Computed values

| compound | space group | case | experiment | method | result |
|---|---|---|---|---|---|
| monoclinic NaOCN | Cm, no. 8 | - | - | r²SCAN | mass density 1.96 g/cm³; energy relative to competing phases 78 meV/atom; cohesive energy 5.12 eV/atom |
| (114)-oriented orthorhombic Ti3Be2Si3 surface | Cmcm, no. 63 | - | - | r²SCAN | electron work function 4.48 eV |
| monoclinic CuMnGaS3 | Cm, no. 8 | - | - | r²SCAN | mass density 4.03 g/cm³; energy relative to competing phases 23 meV/atom; cohesive energy 3.96 eV/atom |
| trigonal ZrTiCr4 | P-3m1, no. 164 | - | - | r²SCAN | volume per atom 14.4 Å³ per atom |
| rhombohedral LaUN2 | R-3m, no. 166 | - | - | r²SCAN | incompressibility 153 GPa |
| rhombohedral RbErS2 | R-3m, no. 166 | - | volume = 26.67 Å³/atom (293 K, diffraction) | r2SCAN+rVV10 | volume per atom 26.3 Å³ per atom |
| monoclinic Sc2Zr2Co2In5 | P2/m, no. 10 | - | - | r²SCAN | shear modulus 49 GPa; Young's modulus of elasticity 123 GPa |
| β′-AgZn | Pm-3m, no. 221 | - | - | r²SCAN | net magnetization 0.00 μB/atom |
| monoclinic Fe3Sn4 | C2/m, no. 12 | - | - | r2SCAN+DMFT at 600 K with a fixed double counting, paramagnetic | DMFT bandgap Eg in the PM phase 0.0 eV; highest DMFT-calculated instantaneous local moment along the quantization axis 2.19 μ_B; long-lived local magnetic moment (DMFT) 1.47 μ_B |
| Mn2CoGe | Imm2 | (100) surface | - | r²SCAN | surface energy per unit area 1.58 J m-2 |
| Sr3(AsO4)2 | R-3m | - | - | AFQMC on cohesion (with the RPA's size correction) | AFQMC cohesive energy 5.13 eV/atom; correlation fraction of the cohesive energy (E_coh^corr/E_coh) 41 % |
| orthorhombic Hf3Co2Si3 | Cmcm, no. 63 | without spin polarization | - | r²SCAN | mass density 10.24 g/cm³; cohesive energy 6.13 eV/atom; total DOS at the Fermi energy 0.766 per eV per atom |
| cubic Sr2NiNbO6 | Fm-3m, no. 225 | double counting: following, bands: pbesol, kelvin: 1200 | - | PBEsol+DMFT at 1200 K, paramagnetic | DMFT bandgap Eg in the PM phase 0.0 eV; effective mass enhancement from dynamical mean-field theory 2.02; DMFT-calculated electronic heat capacity coefficient per f.u. 19.8 mJ/(mol K²); largest persistent on-site moment along one axis in the paramagnetic DMFT solution 0.91 μ_B; highest DMFT-calculated instantaneous local moment along the quantization axis 1.392 μ_B |
| orthorhombic Mg2Cd2Te3Se | Cmm2, no. 35 | - | - | HSE | calculated electronic band gap 2.20 eV |
| (001)-oriented monoclinic HfSe2S surface | P2_1/m, no. 11 | - | - | r2SCAN+rVV10 | ionisation energy I at the semilocal level 5.78 eV; semi-local DFT electron affinity (EA) 5.40 eV |
| rock-salt SnTe | Fm-3m | - | band gap = 0.3 eV (NaCl type) | HSE | calculated minimum direct energy gap 0.17 eV |